Computed values

NaBiS2 in R-3m was studied in DFT (PBEsol), where its calculated electronic band gap equals 1.39 eV. As measured, NaBiS2 (alloy, Fm-3m) has a band gap of 1.4 eV (nanostructure, optical absorption).

Al₉Nb₂TaTi₄ in Pmmm was studied in DFT (LDA), where its ΔE_f equals -0.36 eV atom⁻¹.

Within rigid-ion Morse (force field), Sn₃CaBa₂O₉ in Amm2 (remark: doubtful) is found to have a volume per atom of 13.7 Å3/atom.

MgCoF₄ in Cmmm was studied in DFT (PBE), where its ΔE_f equals -2.60 eV atom⁻¹.

ordered Mg₀.₅Zn₀.₅Te in Cm was studied in DFT (r2SCAN) (remark: doubtful: it includes the strain energy of another functional's geometry), where its total energy with respect to the Cm configuration with 58% unlike-atom pairs equals 7.007 meV atom⁻¹.

TaVO₄ in Cmc2₁ was studied in MACE-MPA-0 (machine-learned potential) (remark: without LO-TO splitting), where its ω_max(Γ) equals 932 cm⁻¹.

Within PBE+D3(BJ), SiC in P3m1 (-3% (101̄0) biaxial strain) is found to have a calculated smallest direct gap of 2.897 eV. In experiments on unstrained SiC (3C, F-43m), the smallest direct gap is 6.0 eV (298 K).

Sr₄As₂O in I4/mmm (under uniaxial strain of +3% in the [110] direction) was studied in HSE06@PBE, where its calculated smallest direct gap equals 2.009 eV.

Within GFN1-xTB (tight binding), GeSi₁₃ in R3m (under uniaxial strain of -2% in the [11̄00] direction) is found to have a volume per atom of 21.9 Å3/atom.

CaFCl in P4/nmm (-0.75% (001) biaxial strain) was studied in optB88-vdW, where its electron band mass equals 0.76 m_0.

Within SCAN, ordered Ta₀.₅Nb₀.₅P in P3m1 (remark: doubtful) is found to have a DOS near E_F (about ±0.2 eV) of 0.406 states/eV per atom.

WMo2Al in Ama2 was studied in MACE-MPA-0 (machine-learned potential), where its volume per atom equals 15.4 Å3/atom.

Within AM05, Mg3Zn2O5 in R-3m is found to have a mean electronic dielectric constant ε_∞ of 3.873.

In3GaAlP5 in Imm2 (+1.8% shear strain between [100] and [010]) was studied in DFT (r2SCAN), where its average nearest-neighbour interatomic distance equals 2.451 Å, its shortest P–X distance (X in the first shell) equals 2.393 Å and its first-shell P bond distance (max.) equals 2.542 Å.

Within DFT (PBE), ordered Cd₀.₅Zn₀.₅O in R3m ([112̄0], [0001] shear strain component = +3.38%) (remark: doubtful: it includes the strain energy of another functional's geometry) is found to have an energy relative to the unstrained structure of 0.809 meV atom⁻¹.

Within WC, ScInAlN3 in P3m1 (+1% biaxial strain in the (0001) plane) is found to have a calculated smallest direct gap of 2.275 eV.

Within MACE-MPA-0 (machine-learned potential), Y6MoO12 in R-3 is found to have a polycrystalline shear modulus in the Voigt-Reuss-Hill approximation of 60.39 GPa, an E_VRH of 157.8 GPa, a single-crystal elastic constant C11 of 208.6 GPa, a single-crystal elastic constant C12 of 107.5 GPa, a single-crystal elastic constant C13 of 86.89 GPa and a single-crystal elastic constant C33 of 244.2 GPa.

Mn₂Na₁₄O₉ in P3̄ was studied in PBE+U, where its magnetic moment equals 0.40 μB/atom.

Ti2CN in Pmm2 (+2.4% biaxial strain in the (100) plane, other dimensions held) was studied in WC, where its DOS near E_F (about ±0.2 eV) equals 0.785 states/eV per atom and its average Fermi velocity equals 2.121 10⁵ m/s.

Bi2Te3 in R-3m (-1.2% biaxial strain in the (0001) plane) was studied in PBE+D3(BJ), where its calculated smallest direct gap equals 0.332 eV. Experiment gives unstrained Bi2Te3 (R-3m) a smallest direct gap of 0.18 eV.

Sc2TaNbO8 in P2 (-2.4% uniaxial strain along [100]) was studied in DFT (PBEsol), where its first-shell Ta bond distance (max.) equals 2.124 Å and its mean lateral strain ε_lat equals 1.002 %.

Within MACE-MPA-0 (machine-learned potential), Pd₂Co₅Ni in P3m1 (-3% (0001) biaxial strain) is found to have an energy relative to the unstrained structure of 29.81 meV atom⁻¹ and an average in-plane stress (tensile positive) of -13.87 GPa.

Within RPBE, InSc₂N₃ in Immm is found to have an electron band mass of 0.44 m_0.

Within DFT (r2SCAN), InLiCs₂Cl₆ in Fm3̄m is found to have a calculated electronic band gap of 3.53 eV.